Pb3ZnSTe3 [R3m] was studied in DFT-PBEsol, where its volume equals 28.5 Å³ per atom. Fr2MoOI5 [I4mm] (-1.5% uniaxial strain along [110]) was studied in DFT (r2SCAN) (remark: not the ground state), where its volume equals 44.1 Å³ per atom. Within DFT (r2SCAN), NaInS$_2$ [R-3m] is found to have a volume of 20.9 Å³ per atom. When it is measured, the volume is 20.76 Å³/atom (diffraction). Within DFT (r2SCAN), beta-hafnium molybdate (-2% (001) biaxial strain) is found to have a volume of 12.6 Å³ per atom. Within DFT (LDA), TaNbZn2 [P4/mmm] is found to have a volume of 15.2 Å³ per atom. Within PET-MAD-S 1.6+D3(BJ) (machine-learned potential), AlB$_2$N$_3$ [Imm2] (+1% (010) biaxial strain) is found to have a volume of 7.3 Å³ per atom. Within DFT-PBEsol, ScYN2 [Cmmm] is found to have a volume of 12.8 Å³ per atom. KLiZnTe2 [I-4m2] was studied in hybrid DFT (HSE06), where its volume equals 29.0 Å³ per atom. tetragonal BaO2 [I4/mmm] (-1.5% biaxial strain in the (110) plane) was studied in hybrid DFT (HSE06), where its volume equals 16.2 Å³ per atom. In experiments on unstrained BaO2 (I4/mmm), the volume is 16.33 Å³/atom (diffraction). Within MACE-MPA-0 (machine-learned potential), V$_2$CrFe [Fm-3m] is found to have a volume of 12.1 Å³ per atom. TaHf2AlB8 [P6/mmm] was studied in DFT (r2SCAN), where its volume equals 9.4 Å³ per atom. Within hybrid DFT (HSE06), ordered VMo$_{0.75}$W$_{0.25}$ [Fmmm] is found to have a volume of 14.3 Å³ per atom. Within rev-vdW-DF2, Sc$_3$Al$_2$GaN$_6$ [P3m1] is found to have a volume of 12.6 Å³ per atom. Sr8PtAu [C2/m] was studied in DFT (r2SCAN), where its volume equals 47.5 Å³ per atom. Within hybrid DFT (HSE06), Ru$_2$Si [Fm-3m] is found to have a volume of 14.3 Å³ per atom. Mg$_4$ZnS$_2$Se$_3$ [Imm2] was studied in r²SCAN+D4, where its volume equals 23.8 Å³ per atom.